Computed values

Within GGA-PBEsol, CaMg5La4 [#10] is found to have an average distance between Ca and its 12 nearest neighbours of 3.434 Å and an average distance between Mg and its 12 nearest neighbours of 3.426 Å. Within PET-MAD-S 1.6+D3(BJ) (machine-learned potential), tetragonal PTO [#99] ((110)-plane biaxial strain: -1%) (remark: doubtful: it relaxed to a cell whose proportions differ from the given one's by over 8%) is found to have a volume per atom of 12.4 Å3/atom. Measurements on unstrained PbTiO3 (P4mm) find a volume of 12.68 Å³/atom (298 K, diffraction). Within r2SCAN+D3(BJ)-ATM, MgCdSi2S6 [#146] is found to have a reciprocal of the direction-averaged inverse hole effective mass of 0.698 m_0. Zr3PdPt2Zn3In3 [Imm2] (at 5 GPa) was studied in r2SCAN meta-GGA, where its density of states N(E) averaged over approximately E_F ± 0.4 eV equals 0.341 states/eV per atom. Within GGA-PBEsol, Mo4W [#2] is found to have a volume per atom of 15.4 Å3/atom. Within MACE-MPA-0 (machine-learned potential), Pb4Ta2O9 [#176] is found to have a formation energy from the elements of -2.09 eV/atom. Within GGA-PBEsol, Sr4As2BrI [#166] is found to have a compression modulus of 30 GPa. Within GGA-PBEsol, Ga5AlP4Bi2 [#25] is found to have a θ_D from the mean sound velocity of 299.3 K.